Calculated properties

GW (G0W0 from PBE) predicts that BN (space group P-6m2) (+1% biaxial strain in the (0001) plane) has a theoretical bandgap of 5.71 eV. Experimentally, unstrained BN (P-6m2) has an optical gap of 6.04 eV (deep-UV cryogenic micro-photoluminescence of the exciton).
DFT-r2SCAN predicts that cristobalite-type BPO4 (space group I-4, tetragonal) (-1.5% uniaxial strain parallel to [110]) (remark: without LO-TO splitting) has a top zone-centre optical mode of 1125 cm-1.
DFT-PBE predicts that CdMgSSe (space group P3m1) (+0.5% biaxial strain in the (11-20) plane) has a cell volume per atom of 26.5 A^3/atom.
RPBE gives In4AsN3 (space group P-43m, cubic) a cell volume per atom of 20.0 A^3/atom.
revPBE predicts that WC (space group F-43m) (remark: doubtful: it includes the strain energy of another functional's geometry) has an energy relative to the WC-type phase of 660.8 meV atom⁻¹.
HSEsol predicts that CdCl2 (space group R-3m, rhombohedral) has a theoretical bandgap of 4.53 eV. In the lab, it shows a band gap of 6.4 eV (single crystal, near-normal-incidence reflectance).
r2SCAN+rVV10 predicts that CuF2 (space group Pbca) (-0.5% uniaxial strain along [100]) has a magnetization M of 0.00 μB per atom.
DFT-PBE predicts that ordered GeS0.5Se0.5 (space group R-3m, rhombohedral) has a G_Hill of 46.80 GPa, a VRH Young's modulus of 112.1 GPa, an elastic constant C11 of 120.2 GPa, an elastic constant C12 of 25.89 GPa, an elastic constant C13 of 39.57 GPa and an elastic constant C33 of 105.2 GPa.